DFT results

* triclinic aluminum orthoarsenate [P-1, No. 2]: r²SCAN volume 11.2 Å^3/atom; vs measured: AlAsO4 (P3121): volume = 13.68 Å³/atom (diffraction)
* triclinic Co5Ta2Si2O14 [P-1, No. 2]: r2SCAN+U+rVV10 volume 11.8 Å^3/atom
* orthorhombic Zn2GaTaN4 [Pmn21, No. 31]: r²SCAN volume 12.2 Å^3/atom
* monoclinic NaSn2Sb2 [C2/m, No. 12]: r²SCAN volume 31.1 Å^3/atom
* tetragonal AgAuIn2Te4 [I-42m, No. 121]: r2SCAN+rVV10 volume 33.2 Å^3/atom
* hexagonal Pd6Ge2Bi [P-62m, No. 189]: r2SCAN+rVV10 volume 16.0 Å^3/atom
* triclinic Li8Hf3TiN8 [P-1, No. 2]: r²SCAN volume 9.7 Å^3/atom
* Zn7Sb16TeF64 [C2/m]: rev-vdW-DF2 volume 15.2 Å^3/atom